At the r2SCAN+U+rVV10 level, VMoO5 [P4/n] shows a share of the heat-carrying phonons' scattering that is by four-phonon collisions at 300 K by the Boltzmann equation in r2SCAN+U of 7.7 %, a free path beyond which half of the heat is carried at 300 K by the Boltzmann equation in r2SCAN+U of 28.1 nm and a share of the lattice thermal conductivity in r2SCAN+U with dispersion forces at 300 K that is left in grains of 50 nm of 61.9 %.
At the Boltzmann equation in the hybrid HSE06 level, chalcopyrite zinc germanium phosphide [I-42d] (temperature: 300) shows a mean lattice thermal conductivity at 300 K by the Boltzmann equation in HSE06 of 40.76 W/(m K), a lattice thermal conductivity in its worst direction at 300 K by the Boltzmann equation in HSE06 of 40.20 W/(m K), a ratio of the best direction's lattice thermal conductivity to the worst's at 300 K by the Boltzmann equation in HSE06 of 1.04, a mean width of the phonons, as a share of their frequency, at 300 K by the Boltzmann equation in HSE06 of 0.70 % and a share of the lattice thermal conductivity that is tunnelling between modes at 300 K by the Boltzmann equation in HSE06 of 0.00 %. In the lab, ZnGeP2 (I-42d) shows a thermal conductivity of 36 W/(m K) (chalcopyrite, single crystal).
According to a learned potential, harmonic, on a structure that the potential relaxed and DFT didn't, tetragonal TiSb<sub>2</sub> (titanium diantimonide) [I4/mcm] has a lowest optical phonon at Γ (negative if imaginary) by a learned potential of 86 cm⁻¹, a highest phonon at Γ without the LO shift by a learned potential of 296 cm⁻¹, a lowest phonon among the waves that double the cell (negative if imaginary) by a learned potential of 74 cm⁻¹, a most imaginary phonon (negative, or 0 if there is none) by a learned potential of 0 cm⁻¹, a top of the phonon spectrum by a learned potential of 296 cm⁻¹ and a mean phonon frequency by a learned potential of 159 cm⁻¹.
According to TASK, trigonal Mg2 N2 Sr1 [P-3m1] has a calculated excess of the least direct gap over the band gap in TASK of 0.30 eV.
At the r2SCAN with spin-orbit coupling level, rhombohedral S1 Sb2 Se2 [R-3m] shows an inversion energy by r2SCAN (negative if inverted) of 0.08 eV.
At the r2SCAN+U level, orthorhombic Ca1 Co2 O8 Tc2 [Imm2] (remark: the magnetic order is undecided) shows a net moment of 0.3 μB per atom.
According to crystal optics for second-harmonic generation (r2SCAN+rVV10's bands, shifted to HSE06's gap), rhombohedral As4 Cd1 Ga4 S1 [R3m] (wavelength: 10600) has a walk-off of the best phase-matched direction at 10600 nm of 1.4 degrees, a birefringence at 10600 nm of 0.094 and a shortest phase-matched harmonic of 1119 nm.
According to r2SCAN+rVV10, the (31-3) face of monoclinic Cu1 In1 Mg2 Se4 [Cm] has a surface energy of 0.6 J/m².
At the G0W0 from r2SCAN level, orthorhombic Ba3 N4 Re1 [Pmn2<sub>1</sub>] shows a lifetime of electrons at 2 eV by G0W0 of 2.9 fs, an inelastic mean free path of electrons at 2 eV by G0W0 of 0.59 nm and an inelastic mean free path of electrons at 5 eV by G0W0 of 0.3 nm.
According to DFT (r2SCAN), monoclinic Hf4 N3 [C2/m] has a density of 13.60 g/cm³, an energy above competing phases of 41 meV/atom, a cohesive energy of 7.41 eV/atom and a states at Fermi level of 0.34 per eV per atom.
At the hybrid DFT (HSE06) level, tetragonal Gd2 Se4 Sr1 [I-42d] (remark: without scattering by spins) shows a lattice thermal conductivity along a at 300 K by the Boltzmann equation in HSE06 of 0.89 W/(m K), a lattice thermal conductivity along b at 300 K by the Boltzmann equation in HSE06 of 0.89 W/(m K), a lattice thermal conductivity along c at 300 K by the Boltzmann equation in HSE06 of 0.82 W/(m K), a mean lattice thermal conductivity with one isotope of each element at 300 K by the Boltzmann equation in HSE06 of 0.87 W/(m K) and a lattice thermal conductivity in its best direction at 300 K by the Boltzmann equation in HSE06 of 0.89 W/(m K).
According to DFT (r2SCAN), calcite-type titanium borate has a bulk modulus of 192 GPa.
According to DFT (r2SCAN), rhombohedral B2 In1 O6 Y1 [R-3] has a lattice thermal conductivity in its best direction at 300 K by the Boltzmann equation in r2SCAN of 11.02 W/(m K).
According to r2SCAN+rVV10, the (100) face of cubic cadmium selenide [F-43m] has a surface energy of 0.6 J/m².
According to HSE06+D3, tetragonal Be1 Cu2 Sn1 Te4 [I-4] has a volume of 26 Å³ per atom.
At the HSE06+D3 level, hexagonal Ca(OH)Cl (calcium hydroxychloride) [P6<sub>3</sub>mc] shows a calculated least direct gap of 7.05 eV, a density of 2.49 g/cm³ and an energy above competing phases of -63 meV/atom.
At the r2SCAN0 level, Na3Lu(PO4)2 [C2/m] shows a static permittivity of 13.
At the DFT (PBEsol) level, monoclinic In6 Se7 [P2<sub>1</sub>/m] shows a calculated band gap of 0.0 eV. In experiments on In6 Se7 (P21/m), the band gap is 0.77 eV (20 K, microtransmittance).
According to Boltzmann equation in r2SCAN, with O's mass set to 40, tetragonal La2 O5 Pd2 [P4<sub>2</sub>/m] (temperature: 300, mass of: O, mass: 40.0) has a mean lattice thermal conductivity at 300 K by the Boltzmann equation in r2SCAN, with one element's mass changed of 6.45 W/(m K), a lattice thermal conductivity in its best direction at 300 K by the Boltzmann equation in r2SCAN, with one element's mass changed of 7.92 W/(m K), a lattice thermal conductivity in its worst direction at 300 K by the Boltzmann equation in r2SCAN, with one element's mass changed of 5.72 W/(m K), a ratio of the best direction's lattice thermal conductivity to the worst's at 300 K by the Boltzmann equation in r2SCAN, with one element's mass changed of 1.38, a mean lattice thermal conductivity with one isotope of each element at 300 K by the Boltzmann equation in r2SCAN, with one element's mass changed of 6.52 W/(m K) and a mean width of the phonons, as a share of their frequency, at 300 K by the Boltzmann equation in r2SCAN, with one element's mass changed of 0.96 %.
At the DFT (r2SCAN) level, the (10-1) face of monoclinic Ba2 Ca1 N2 Sn2 [P2<sub>1</sub>/m] shows a work function of 2.1 eV.
At the DFT (r2SCAN) level, the (20-1) face of monoclinic Al1 Ga1 Te3 [Cc] shows a surface energy of 0.4 J/m².
At the r2SCAN, at 300 K with vibrations level, orthorhombic C2 Tc1 U1 [Pnma] shows a volume at 300 K with vibrations by r2SCAN of 12.42 Å³ per atom.
According to r2SCAN+rVV10, orthorhombic FeB<sub>2</sub> (iron diboride) [Pnma] has a volume of 7 Å³ per atom. In experiments on FeB2 (P6/mmm), the volume is 8.12 Å³/atom (diffraction).
According to DFT (r2SCAN), orthorhombic Fe1 Pd5 [Cmmm] has a largest atomic moment of 3.59 μB, a magnetisation of 0.70 T, a size of the spin polarisation at Fermi level of 66 % and a lead of parallel spins over the best other order of 72 meV per magnetic atom.